Simulation summary

formula; symmetry; system; functional; remark; calculated band-gap energy [eV]; lab value
monoclinic AgRbCsSb; P21/m; -; B3LYP; -; 2.14; -
tau-MnAl; P4/mmm; -2.4% biaxial strain in the (110) plane, other dimensions held; PBEsol; -; 0.00; -
defect chalcopyrite Ga2MnS4; -; ε_biax = +3% in the (001) plane; DD-r2SCANH; -; 3.60; unstrained Ga2MnS4 (I-4): band gap = 3.75 eV (single crystal, along c, spectroscopic ellipsometry)
monoclinic ordered GeS0.5Se0.25Te0.25; Cm; pressurized to 2 GPa; r2SCAN; doubtful: the k-points may have missed a band edge, or a crossing of bands; 0.51; -
AuO; P42/mmc; -; HSE06; -; 0.00; -
monoclinic ZnHgMgTe3; P2; -; LAK; -; 0.69; -
tetragonal La2MgSiO6; I4/m; ε_biax = +1.2% in the (001) plane; DD-r2SCANH+SOC; -; 5.96; -
cubic SnSr3Se4; Pm-3m; -; HSE06; -; 0.94; -